Compound	Symmetry	System	experiment	Functional	Remark	Result
InGaAl₂O₆ (indium gallium aluminum oxide)	#146	neutral In-on-Al antisite defect (site 2 of 2), supercell of 40 atoms	-	HSE06@PBE	-	calculated maximum gap around the Fermi energy 4.551 eV; calculated ε(lowest unoccupied) − ε(highest occupied) 4.551 eV
beta-Ge₃N₄	#176	S incorporated on the N sublattice (site 1 of 2), 1/16 substitution	-	LDA	-	calculated maximum gap around the Fermi energy 1.058 eV; calculated ε(lowest unoccupied) − ε(highest occupied) 0.000 eV
AlAs (aluminum arsenide)	-	neutral Al-on-As antisite defect, supercell of 54 atoms	undoped AlAs (F-43m): band gap 2.16 eV	PBEsol	-	calculated maximum gap around the Fermi energy 0.340 eV; calculated ε(lowest unoccupied) − ε(highest occupied) 0.000 eV
HfZrSi2O8	I-4m2	neutral Zr vacancy, 48-atom cell	-	PBEsol	-	calculated maximum gap around the Fermi energy 4.428 eV; calculated ε(lowest unoccupied) − ε(highest occupied) 0.000 eV
K2NaGaP2	C2/c	neutral Ga-on-P antisite, 24-atom cell	-	HSE06@PBE	-	calculated maximum gap around the Fermi energy 0.723 eV; calculated ε(lowest unoccupied) − ε(highest occupied) 0.621 eV
Zr2O2TeS	P21	-	-	HSE06+D3(BJ)	-	calculated maximum gap around the Fermi energy 2.476 eV; calculated ε(lowest unoccupied) − ε(highest occupied) 2.476 eV
CdBeSeTe	#156	Sb incorporated on the Te sublattice, 1/9 substitution	-	PBE0	-	calculated maximum gap around the Fermi energy 1.492 eV; calculated ε(lowest unoccupied) − ε(highest occupied) 0.856 eV; maximum atom-resolved spin moment 0.163 μ_B
Bi₂Te₃ (bismuth telluride)	-	neutral Te vacancy (3-fold site) in a sheet, supercell of 35 atoms	-	HSE06	-	calculated maximum gap around the Fermi energy 0.837 eV; calculated ε(lowest unoccupied) − ε(highest occupied) 0.837 eV
CuAu-ordered Ga₂PAs	-	neutral interstitial P, supercell of 32 atoms	undoped Ga2PAs (alloy, F-43m): band gap 2.0 eV (300 K)	PBEsol	-	calculated maximum gap around the Fermi energy 0.458 eV; calculated ε(lowest unoccupied) − ε(highest occupied) 0.000 eV
MoTe₂ (molybdenum telluride)	-	2D sheet	-	HSE06	-	calculated maximum gap around the Fermi energy 1.732 eV; calculated ε(lowest unoccupied) − ε(highest occupied) 1.732 eV
diamond-cubic Ge	Fd-3m	-	-	HSE06	-	calculated maximum gap around the Fermi energy 0.257 eV; calculated ε(lowest unoccupied) − ε(highest occupied) 0.257 eV
cubic SrTiO₃	-	-	band gap 3.3 eV (perovskite)	WC	-	calculated maximum gap around the Fermi energy 1.748 eV; calculated ε(lowest unoccupied) − ε(highest occupied) 1.748 eV
Ag4Br3Cl	Pm-3m	neutral H interstitial, 32-atom cell	-	r2SCAN	-	calculated maximum gap around the Fermi energy 1.431 eV; calculated ε(lowest unoccupied) − ε(highest occupied) 0.000 eV
Li₂ReCl₆ (lithium rhenium chloride)	-	neutral Re-on-Li antisite defect in a sheet, supercell of 36 atoms	-	PBE	-	calculated maximum gap around the Fermi energy 0.478 eV; calculated ε(lowest unoccupied) − ε(highest occupied) 0.346 eV
Hf₃ZrO₈ (hafnium zirconium oxide)	#25	-	-	PBE0	-	calculated maximum gap around the Fermi energy 6.875 eV; calculated ε(lowest unoccupied) − ε(highest occupied) 6.875 eV
rutile MgF2	P42/mnm	neutral Mg vacancy, 24-atom cell	undoped MgF2 (P42/mnm): optical gap 11.8 eV (single crystal, approximate one-photon absorption edge)	r2SCAN	doubtful: the cell, or its vacuum, may be too small for this result	calculated maximum gap around the Fermi energy 7.652 eV